[BLYP] Tl2Te3 (Cc) (remark: it relaxed far from the starting structure): a-axis lattice constant = 13.080 angstrom, lattice parameter b = 7.379 angstrom, unit-cell parameter c = 11.264 angstrom, β = 123.35 deg
[DFT-r2SCAN] Ba₃O₁₅Sr₂Ti₅ (C2/m, monoclinic) (remark: of the electrons alone, at long wavelengths): index of refraction (n) = 2.43, birefringence Δn = 0.00264; vs lab value: Ba0.6Sr0.4TiO3 (alloy, Pm-3m): refractive index 2.25 (film, at 800 nm, Mn-doped)
[rVV10] filled skutterudite CeFe₄P₁₂ (Im3̄, cubic): volume per atom = 14.4 Å3/atom
[r2SCAN+D4] strontium thiogallate (Fddd, orthorhombic): calculated smallest direct band-gap energy Eg,dir = 3.28 eV
[G0W0@PBE] orthorhombic praseodymium scandate, r²SCAN-relaxed geometry (remark: 4f levels left out): calculated energy band gap = 6.65 eV; vs lab value: band gap 4.74 eV
[revPBE] Bi₂Ge₃O₉ (P6₃/m, hexagonal): formation enthalpy = -1.38 eV atom⁻¹
[PBE0] skutterudite CeP₁₂Ru₄ (remark: in its own antiferromagnetic order): total magnetic moment per atom = 0.00 Bohr magnetons per atom
[optB86b-vdW] CrAs (Pnma): bulk modulus = 95 GPa
[r2SCAN0] MgIn2S4 (Imma) (remark: in the model cell's axes, which needn't be the real crystal's): elastic tensor component C11 = 138 GPa, elastic tensor component C12 = 40.5 GPa, elastic tensor component C13 = 69.1 GPa, elastic tensor component C33 = 104 GPa, elastic tensor component C44 = 45.0 GPa, elastic tensor component C66 = 17.7 GPa
[PBE+U] Fe₂LuO₄ (R3̄m, rhombohedral) (remark: in its own antiferromagnetic order): total magnetic moment per atom = 0.00 Bohr magnetons per atom; vs lab value: saturation moment per atom 0.4143 μB (charge-ordered layered rhombohedral-derived, magnetisation)
[HSE06+D3] B2 cesium bromide: elastic tensor component C33 = 32.7 GPa, elastic tensor component C44 = 10.1 GPa, elastic tensor component C66 = 10.1 GPa; vs lab value: C44 7.5 GPa (CsCl type, single crystal, 298 K)
[MS2] half-Heusler titanium cobalt antimonide (F4̄3m, cubic): total magnetic moment per atom = 0.00 Bohr magnetons per atom
[BLYP] rhodium metal (Fm3̄m, cubic): a-axis lattice constant = 3.899 angstrom; vs lab value: a = 3.796 Å (fcc, 293 K)
[HSEsol] carlinite (thallium(I) sulfide): volume per atom = 28.7 Å3/atom; vs lab value: volume 28.91 Å³/atom (diffraction)
[DFT-HSE06] AsCuPbS₃ (Pmn2₁, orthorhombic): calculated smallest direct band-gap energy Eg,dir = 1.81 eV; vs lab value: band gap 1.33 eV (295 K)
[DFT-PBEsol] AlB2-type titanium diboride (P6/mmm, hexagonal): formation enthalpy = -1.12 eV atom⁻¹; vs lab value: formation enthalpy -77.4 kcal/mol (298 K, oxygen bomb calorimetry)